Calculated properties

Q: What does PET-OMAD-S (machine-learned potential) give for cubic mercury difluoride?
A: The volume is 14.1 Å³ per atom.
Experiment gives it a volume of 14.17 Å³/atom (diffraction).